ZrAuAl [F-43m]; LDA; V/N 19.9 Å^3/atom
VInF3 [Pm-3m], -3% biaxial strain in the (111) plane; GW (G0W0 from HSE06); calculated E_gap 3.05 eV
Cd2ZnO3 [Cc], at 2.5 GPa; r²SCAN50; calculated E_g^dir 4.400 eV
HgGaS2 [I4/mcm]; PBEsol; minimum optical phonon frequency ω_min at the Γ point (imaginary modes negative) -164.1 cm^-1
Pb2Cd2SSe3 [Pm]; GLLB-SC; hole effective mass (harmonic mean over directions) 0.526 m_e
MoNi [Pmma]; HSE06; near-Fermi-level density of states (DOS, window half-width ≈ 0.2 eV) 0.614 states/eV per atom; average electron speed at the Fermi level 4.204 10⁵ m/s
Ga2Se2Te [I41md], [001] axis strained uniaxially by -0.5%; r²SCAN+SOC; strain energy per atom 0.093 meV/atom; uniaxial tensile stress (negative in compression) -0.204 GPa
In2Al4As3PSb2 [C2]; PET-MAD-S 1.6 (machine-learned potential); G_VRH 30.71 GPa; Hill-averaged Young's modulus 78.67 GPa; largest normal-mode wavenumber at the simulation cell's Brillouin-zone center 374.3 cm^-1; enthalpy of mixing ΔH_mix from the Imm2 end members InAl2P2Sb and InAl2As2Sb -0.044 meV/atom; polycrystalline Poisson's ratio ν (Hill average) 0.281; Vickers hardness predicted by an empirical model 4.638 GPa
Cs2Na2SIBr [I4mm]; HSE06; calculated E_g^dir 3.235 eV
Mn3Rh [Pm-3m], (001) biaxial strain, ε = +2.25%; PBEsol (remark: doubtful); minimum optical phonon frequency ω_min at the Γ point (imaginary modes negative) 164.4 cm^-1
K2Na2SiO4 [C2/m]; r²SCAN (remark: without LO-TO splitting); highest Γ-point phonon frequency 684 cm^-1
LaY3O8 [Cm]; r²SCAN0; calculated E_gap 5.60 eV
ordered Ag2LiIn0.5Ga0.5 [P4/mmm]; r²SCAN+SOC; formation energy from the elements -0.21 eV per atom
NbMoRh2Pt2Zn2 [C222]; r²SCAN; minimum optical phonon frequency ω_min at the Γ point (imaginary modes negative) 71.02 cm^-1
PbSi3CGe3 [Pmm2]; r²SCAN; formation energy from the elements 0.27 eV per atom
ZnO [P3m1], (0001) biaxial strain, ε_∥ = +2.4%, ε_⊥ = 0; HSE06; average distance from each atom to its closest neighbor 2.006 angstrom; smallest first-neighbour distance of zinc 2.002 angstrom; maximum distance from Zn to its first-shell neighbors 2.014 angstrom
CdIn2SiO6 [R3], (0001) biaxial strain, ε = +0.75%; r²SCAN; strain along the (0001) plane normal -0.627 %
ordered Al0.25In0.75As0.25Sb0.75 [Pmm2]; PBEsol; G_VRH 23.12 GPa; Hill-averaged Young's modulus 59.67 GPa; polycrystalline Poisson's ratio ν (Hill average) 0.290; Vickers hardness predicted by an empirical model 3.491 GPa; longitudinal acoustic velocity (polycrystalline average) 3.817 km s⁻¹; v_t (polycrystal) 2.074 km s⁻¹
SrYPtGa [Amm2], in the unit cell of CaYPtGa; r²SCAN+SOC; near-Fermi-level density of states (DOS, window half-width ≈ 0.2 eV) 0.807 states/eV per atom; average electron speed at the Fermi level 2.851 10⁵ m/s
La2BiAs [R-3m]; PBEsol; near-Fermi-level density of states (DOS, window half-width ≈ 0.2 eV) 0.181 states/eV per atom; average electron speed at the Fermi level 4.742 10⁵ m/s
TaPt2 [Immm], at 6 GPa; PBEsol; V/N 15.2 Å^3/atom [measured: TaPt2 (Cmcm) at ambient pressure: volume 15.90 Å³/atom (diffraction)]
Ti2V3Cu [R-3m]; PBEsol; V/N 14.0 Å^3/atom
HfSSe [Pnma]; r²SCAN; V/N 21.5 Å^3/atom
Pb5S4Te [C2/m]; PET-OMAD-S (machine-learned potential); minimum optical phonon frequency ω_min at the Γ point (imaginary modes negative) 36.36 cm^-1
KLiSeO4 [F-43m]; r²SCAN; V/N 18.5 Å^3/atom
ScAu3Al2 [P4/mmm]; rSCAN (remark: doubtful: it includes the strain energy of another functional's geometry); formation energy from the elements -0.53 eV per atom
Y3ZrSn2 [P-4m2]; PET-OMAD-S (machine-learned potential); minimum optical phonon frequency ω_min at the Γ point (imaginary modes negative) 70.02 cm^-1
Hf4Nb4ZnIn [Cmmm]; HSE06; longitudinal acoustic velocity (polycrystalline average) 4.349 km s⁻¹; v_t (polycrystal) 2.278 km s⁻¹; Debye characteristic temperature from elastic data 280.8 K
SrCaYAgSe4 [P2/m], (001) biaxial strain, ε = -1.6%; PBEsol; strain energy per atom 3.705 meV/atom; mean in-plane normal stress in the tension-positive convention -1.491 GPa
RbCaSbBr6 [P312]; LDA (remark: doubtful: it relaxed to a cell whose proportions differ from the given one's by over 8%); conduction-band effective mass 0.72 m_e
ScNbMn2 [P4/mmm]; r²SCAN+rVV10; formation energy from the elements -0.01 eV per atom
Hg2Zn4S5Se [R3m]; vdW-DF-cx; V/N 22.4 Å^3/atom